Benchmark for C12H26Cl2N2O4Pd (P-1)

Volume
- expt.: 8.47 Å³/atom (100 K, diffraction)
- calculated, r2SCAN+rVV10: 8.18 Å³/atom